Simulation summary

Compound  Symmetry  System  Theory  Remark  Result  experimental value
AlLaO3  P3m1  lattice fixed to that of LaScO3  LAK  -  theoretical band gap E_g 2.5 eV  unstrained AlLaO3 (perovskite): band gap = 5.6 eV (d-state bandgap)
ReB2  Pmmn  -  PET-OMat-S (machine-learned potential)  -  formation energy per atom -0.4 eV per atom  -
Li2AuBi  F-43m  -  PBE+D3(BJ)  -  cell volume per atom 19 Å^3/atom  volume = 18.38 Å³/atom (diffraction)
Co15Al4  P4/mmm  -  PBEsol  -  formation energy per atom 0.0 eV per atom  -
LiF  Fm-3m  -  PBE  -  cell volume per atom 8 Å^3/atom  volume = 8.17 Å³/atom (diffraction)
GaAs  P63mc  lattice fixed to that of InAs  LDA  doubtful  elastic constant C44 28.02 GPa; ν (Hill average) 0.008; longitudinal acoustic velocity (polycrystalline average) 3.796 km s⁻¹; shear sound speed (polycrystalline) 2.673 km s⁻¹; elastic Debye temperature θ_D 285.6 K  unstrained GaAs (F-43m): longitudinal speed of sound = 5.24 km/s, transverse speed of sound = 3.35 km/s (single crystal, 300 K, piezoelectrically active shear mode), Debye temperature = 344 K (0 K); unstrained GaAs (sphalerite, F-43m): Poisson's ratio = 0.29
Al8MoTi3  Amm2  +1.5% axial strain in the [100] direction  r2SCAN  -  length of lattice vector a 8.006 Å; lattice parameter b 3.871 Å; unit-cell parameter c 12.06 Å; D_calc 4.047 g cm⁻³; mean NN distance 2.688 Å; distance from titanium to the closest atom in its first coordination shell 2.687 Å  -
ZrTiO4  Pc  -  PBEsol  -  length of lattice vector a 4.951 Å; lattice parameter b 4.956 Å; unit-cell parameter c 5.341 Å; D_calc 5.180 g cm⁻³; mean NN distance 1.912 Å; angle between the a and c axes of the conventional cell 96.43 deg  ZrTiO4 (orthorhombic, Pbcn): density = 5.15 g/cm³ (theoretical density from unit cell)
NaPF6  R-3  -  PBEsol  -  static dielectric constant ε_0 4  -
NaLiSi2  Imm2  at 3 GPa  PBE  -  longest Na bond length in the first coordination shell 3.047 Å; volume change -15.01 %  -
In4AsSb3  P-4m2  under 2 GPa  PBE  -  cell volume per atom 33 Å^3/atom  -
ZrGeO4  I-4m2  +4.5% biaxial strain in the (110) plane, other dimensions held  PBEsol+D3(BJ)-ATM  -  theoretical E_g (direct) 2.573 eV  -
Pb7SnS2Se6  Pm  -  rSCAN  doubtful: it includes the strain energy of another functional's geometry  formation energy per atom -0.6 eV per atom  -
CdI2-type SnSe2  -  biaxial ε_∥ = +2%, (0001) plane  HSE06@PBE  -  theoretical E_g (direct) 0.942 eV  unstrained SnSe2 (CdI2 type, P-3m1): smallest direct gap = 1.62 eV (single crystal, 300 K, forbidden direct transitions, optical absorption edge)
GaAl2N3  P3m1  -  PET-OMat-S (machine-learned potential)  -  cell volume per atom 11 Å^3/atom  -
NiPdPt2Si4  Pm  under 12 GPa  PBE  -  length of lattice vector a 5.424 Å; lattice parameter b 3.444 Å; unit-cell parameter c 5.852 Å; D_calc 10.14 g cm⁻³; mean NN distance 2.359 Å; distance from platinum to the closest atom in its first coordination shell 2.348 Å  -
Cd3ZnSSe3  Cm  -  GLLB-SC  -  theoretical band gap E_g 1.6 eV  -
WTa2HfC4  R3m  -  WC  -  near-Fermi-level density of states (DOS, window half-width ≈ 0.2 eV) 0.308 states/eV per atom  -
HfTiO4  Pmc21  +0.75% biaxial strain in the (100) plane  r2SCAN  without LO-TO splitting  maximum zone-center phonon frequency (no LO-TO splitting) 977 cm⁻¹  -
MgO  F-43m  -  r2SCAN  -  ν (Hill average) 0.325; longitudinal acoustic velocity (polycrystalline average) 8.365 km s⁻¹; shear sound speed (polycrystalline) 4.261 km s⁻¹; elastic Debye temperature θ_D 623.9 K  MgO (Fm-3m): Debye temperature = 945 K (300 K, from elastic constants); MgO (rock salt, Fm-3m): Poisson's ratio = 0.18 (293 K), longitudinal speed of sound = 9.707 km/s (300 K, Hill average from single-crystal constants, ultrasonic pulse), transverse speed of sound = 6.014 km/s (300 K, Hill average of single-crystal constants, ultrasonic pulse)
Zn2SbBr  R3m  -  PBEsol+D3(BJ)  doubtful: it includes the strain energy of another functional's geometry  formation energy per atom -0.2 eV per atom  -
NiCuPt  F-43m  -  PBE  -  formation energy per atom 0.4 eV per atom  -
Ba2PCl  R-3m  biaxial ε_∥ = -1.5%, (10-10) plane  HSE06@PBE  -  theoretical E_g (direct) 1.698 eV  -
GaIn2As3  I-4m2  -  LDA  doubtful  elastic constant C44 41.46 GPa; ν (Hill average) 0.291; Vickers hardness (empirical model) 4.660 GPa; longitudinal acoustic velocity (polycrystalline average) 4.303 km s⁻¹; shear sound speed (polycrystalline) 2.335 km s⁻¹; elastic Debye temperature θ_D 263.1 K  -
ZnMg3Ge2Si2N8  P1  -  PBE  -  theoretical band gap E_g 3.2 eV  -
SiGe  P-3m1  -  PBE  -  G_VRH 55.69 GPa; Young's modulus E in the Hill approximation 133.4 GPa; elastic constant C11 155.3 GPa; elastic constant C12 39.79 GPa; elastic constant C13 25.41 GPa  -
In6SbAs2P3  P31m  biaxial ε_∥ = -2%, (0001) plane  GFN1-xTB (tight binding)  -  cell volume per atom 27 Å^3/atom  -
Mn3AlB6O15  R3  -  PBE+U  -  net spin moment 0.5 μB per atom  -
TaAlBa2O6  Fm-3m  -  SCAN  -  m_h* (harmonic average over directions) 1.151 mₑ  -
PI3  R-3  under 2 GPa  LDA  -  effective mass of electrons 0.49 mₑ  -
Pb2TiNbO6  P4/mmm  -  LAK  -  near-Fermi-level density of states (DOS, window half-width ≈ 0.2 eV) 0.239 states/eV per atom; spin polarisation of the electronic states near the Fermi level 25.03 %; maximum local spin moment 0.358 Bohr magnetons  -
YSc2In2N5  Cm  +1% biaxial strain in the (001) plane  SevenNet-0 (machine-learned potential)  -  cell volume per atom 13 Å^3/atom  -